[DFT (PBEsol)] ZrGeO4 (Cmmm): cell parameter a = 6.537 Å, lattice parameter b = 6.679 Å, cell length c = 3.060 Å, volumetric mass density = 5.664 g/cm³, mean nearest-neighbor separation = 1.942 Å
[DFT (PBEsol)] orthorhombic TlCl (thallium(I) chloride) (#63), biaxially strained by +0.5% in the (100) plane: cell parameter a = 4.169 Å, lattice parameter b = 11.94 Å, cell length c = 4.687 Å, volumetric mass density = 6.826 g/cm³, mean nearest-neighbor separation = 2.952 Å, shortest Tl–neighbor distance in the first coordination shell = 2.952 Å; vs measured: unstrained TlCl (Pm-3m): density = 7004 kg/m³ (303 K)
[DFT (PBE)] orthorhombic Ti2CrN3 (#71): cell parameter a = 2.986 Å, lattice parameter b = 4.217 Å, cell length c = 8.892 Å, volumetric mass density = 5.628 g/cm³, mean nearest-neighbor separation = 2.080 Å, shortest N–neighbor distance in the first coordination shell = 2.070 Å
[PBE+D3(BJ)] WS2 (P63/mmc): cell parameter a = 3.153 Å, cell length c = 12.13 Å, volumetric mass density = 7.888 g/cm³, mean nearest-neighbor separation = 2.408 Å, shortest W–neighbor distance in the first coordination shell = 2.408 Å, maximum distance from W to its first-shell neighbors = 2.408 Å; vs measured: a = 3.154, c = 12.362 Å (tungstenite), density = 7.5 g/cm³ (tungstenite, hexagonal, 283 K)
[DFT (PBEsol)] gamma-germanium nitride (#227): cell parameter a = 8.248 Å, volumetric mass density = 6.484 g/cm³, mean nearest-neighbor separation = 1.930 Å; vs measured: a = 8.213 Å (powder, X-ray diffraction), density = 6.57 g/cm³ (γ, spinel)
[DFT (PBE)] alpha-bismuth niobate: cell parameter a = 5.806 Å, lattice parameter b = 11.81 Å, cell length c = 5.075 Å, volumetric mass density = 6.984 g/cm³, mean nearest-neighbor separation = 1.957 Å; vs measured: a = 5.683, b = 11.717, c = 4.985 Å (diffraction, on the paper's own axes); BiNbO4 (phase not stated): density = 7.297 g/cm³ (from XRD lattice parameters)
[DFT (PBE)] tetragonal Pb2AlTaO6 (#123): cell parameter a = 3.986 Å, cell length c = 7.907 Å, volumetric mass density = 9.492 g/cm³, mean nearest-neighbor separation = 2.107 Å
[r2SCAN meta-GGA] monoclinic Th3B2C3 (#10), +2% axial strain in the [001] direction: cell parameter a = 3.733 Å, lattice parameter b = 3.781 Å, cell length c = 9.433 Å, volumetric mass density = 9.546 g/cm³, mean nearest-neighbor separation = 2.077 Å, shortest Th–neighbor distance in the first coordination shell = 2.573 Å; vs measured: Th3B2C3 (P2/m): a = 3.703 Å (single crystal, single-crystal X-ray diffraction, on the paper's own axes); unstrained Th3B2C3 (P2/m): density = 9.94 g/cm³ (from unit cell)
[DFT (PBE)] tetragonal MnGaGe (#129): cell parameter a = 3.943 Å, cell length c = 5.873 Å, volumetric mass density = 7.176 g/cm³, mean nearest-neighbor separation = 2.530 Å, shortest Ge–neighbor distance in the first coordination shell = 2.518 Å, maximum distance from Ge to its first-shell neighbors = 2.790 Å; vs measured: a = 3.963, c = 5.895 Å (Cu2Sb type)
[DFT (PBE)] monoclinic CoPtPd2Si4 (#6): cell parameter a = 5.511 Å, lattice parameter b = 3.448 Å, cell length c = 6.007 Å, volumetric mass density = 8.428 g/cm³, mean nearest-neighbor separation = 2.375 Å, lattice angle β of the conventional cell = 90.52 °
[rev-vdW-DF2] monoclinic InVP2Cl2 (#6), biaxially strained by -1% in the (100) plane: cell parameter a = 4.564 Å, lattice parameter b = 3.372 Å, cell length c = 8.135 Å, volumetric mass density = 3.965 g/cm³, mean nearest-neighbor separation = 2.429 Å, shortest Cl–neighbor distance in the first coordination shell = 2.340 Å
[DFT (PBEsol)] tetragonal TiCoCuAl (#99), biaxially strained by +0.8% in the (001) plane: cell parameter a = 2.832 Å, cell length c = 6.375 Å, volumetric mass density = 6.410 g/cm³, mean nearest-neighbor separation = 2.504 Å, shortest Co–neighbor distance in the first coordination shell = 2.486 Å, maximum distance from Co to its first-shell neighbors = 2.513 Å
[DFT (PBEsol)] MgZnO2 (P3m1): cell parameter a = 3.267 Å, cell length c = 5.130 Å, volumetric mass density = 4.261 g/cm³, mean nearest-neighbor separation = 1.973 Å
[PBE+D3(BJ)] monoclinic InNbP2I2 (#10): cell parameter a = 6.093 Å, lattice parameter b = 3.752 Å, cell length c = 6.957 Å, volumetric mass density = 5.601 g/cm³, mean nearest-neighbor separation = 2.610 Å, lattice angle β of the conventional cell = 102.6 °
[DFT (PBEsol)] InTl2GaSe4 (P2/m): cell parameter a = 6.813 Å, lattice parameter b = 3.911 Å, cell length c = 7.488 Å, volumetric mass density = 7.566 g/cm³, mean nearest-neighbor separation = 2.794 Å, lattice angle β of the conventional cell = 90.00 °
[DFT (PBEsol)] CuAu-ordered InGaSb2 (P-4m2): cell parameter a = 4.461 Å, cell length c = 6.339 Å, volumetric mass density = 5.634 g/cm³, mean nearest-neighbor separation = 2.706 Å
[DFT (PBE)] Sn3Ge5S3Se5, sheet: cell parameter a = 3.928 Å, lattice parameter b = 9.031 Å, mean nearest-neighbor separation = 2.559 Å, out-of-plane distance between the outermost atoms = 8.498 Å
[DFT (PBE)] tetragonal ordered In0.625Ga0.375N (#81), biaxially strained by +1% in the (001) plane: cell parameter a = 4.921 Å, cell length c = 9.540 Å, volumetric mass density = 6.435 g/cm³, mean nearest-neighbor separation = 2.051 Å, shortest In–neighbor distance in the first coordination shell = 2.168 Å, maximum distance from In to its first-shell neighbors = 2.195 Å
[DFT (PBEsol)] orthorhombic NbTi3O8 (#71), biaxially strained by -1% in the (001) plane: cell parameter a = 5.870 Å, lattice parameter b = 6.493 Å, cell length c = 6.635 Å, volumetric mass density = 4.787 g/cm³, mean nearest-neighbor separation = 1.953 Å, shortest Ti–neighbor distance in the first coordination shell = 1.929 Å
[DFT (PBEsol)] Sn2GeSiO8 (Pm), -0.75% biaxial strain in the (001) plane: cell parameter a = 4.469 Å, lattice parameter b = 2.993 Å, cell length c = 9.249 Å, volumetric mass density = 6.257 g/cm³, mean nearest-neighbor separation = 1.899 Å, shortest O–neighbor distance in the first coordination shell = 1.761 Å
[DFT (PBE)] tetragonal MgRuSn4 (#140), biaxially strained by +1.2% in the (001) plane: cell parameter a = 6.933 Å, cell length c = 11.32 Å, volumetric mass density = 7.329 g/cm³, mean nearest-neighbor separation = 2.876 Å, shortest Ru–neighbor distance in the first coordination shell = 2.829 Å, maximum distance from Ru to its first-shell neighbors = 2.900 Å; vs measured: unstrained MgRuSn4 (I4/mcm): a = 6.747, c = 11.181 Å (diffraction)
[rev-vdW-DF2] trigonal ordered TiS1.5Se0.5 (#156): cell parameter a = 3.417 Å, cell length c = 11.84 Å, volumetric mass density = 3.756 g/cm³, mean nearest-neighbor separation = 2.441 Å
[DFT (PBEsol)] monoclinic GeBiSbTe4 (#12), biaxially strained by -1.6% in the (001) plane: cell parameter a = 26.01 Å, lattice parameter b = 4.193 Å, cell length c = 7.561 Å, volumetric mass density = 7.409 g/cm³, mean nearest-neighbor separation = 2.974 Å, shortest Sb–neighbor distance in the first coordination shell = 2.985 Å
[PBE+U] CrVO3F (Cmcm): cell parameter a = 6.280 Å, lattice parameter b = 6.692 Å, cell length c = 12.28 Å
[rev-vdW-DF2] hexagonal PbZnBiCl (#187), biaxially strained by +2% in the (0001) plane: cell parameter a = 3.587 Å, cell length c = 20.58 Å, volumetric mass density = 7.489 g/cm³, mean nearest-neighbor separation = 2.872 Å, shortest Zn–neighbor distance in the first coordination shell = 2.336 Å, maximum distance from Zn to its first-shell neighbors = 2.464 Å
[DFT (PBEsol)] tetragonal Pb2TiSnO6 (#107): cell parameter a = 5.657 Å, cell length c = 8.085 Å, volumetric mass density = 8.689 g/cm³, mean nearest-neighbor separation = 2.076 Å
[DFT (PBEsol)] monoclinic ordered Hf0.75Zr0.25N (#12), +1% axial strain in the [001] direction: cell parameter a = 10.55 Å, lattice parameter b = 3.178 Å, cell length c = 5.576 Å, volumetric mass density = 12.33 g/cm³, mean nearest-neighbor separation = 2.241 Å, shortest Hf–neighbor distance in the first coordination shell = 2.226 Å
[DFT (PBE)] orthorhombic TiV2NbO8 (#47): cell parameter a = 2.956 Å, lattice parameter b = 6.574 Å, cell length c = 6.636 Å, volumetric mass density = 4.772 g/cm³, mean nearest-neighbor separation = 1.973 Å, shortest O–neighbor distance in the first coordination shell = 1.963 Å
[DFT (PBE)] rhombohedral Ag3AsSe3 (#161), biaxially strained by -1% in the (0001) plane: cell parameter a = 11.31 Å, cell length c = 9.503 Å, volumetric mass density = 6.018 g/cm³, mean nearest-neighbor separation = 2.501 Å, shortest Ag–neighbor distance in the first coordination shell = 2.559 Å, maximum distance from Ag to its first-shell neighbors = 2.864 Å; vs measured: unstrained Ag3AsSe3 (R3c): a = 11.299, c = 8.759 Å (diffraction)
[PBE+U] CaCrSi2O7 (Cmcm): cell parameter a = 5.405 Å, lattice parameter b = 14.58 Å, cell length c = 7.006 Å
[DFT (PBE)] Ti3Ni12Ga (P-6m2): cell parameter a = 5.085 Å, cell length c = 8.286 Å
[r2SCAN meta-GGA] hexagonal CuSn4P3 (#187), under 1 GPa: cell parameter a = 4.861 Å, cell length c = 8.375 Å, volumetric mass density = 6.117 g/cm³, mean nearest-neighbor separation = 2.610 Å, average Sn-site bond length (first coordination sphere) = 3.056 Å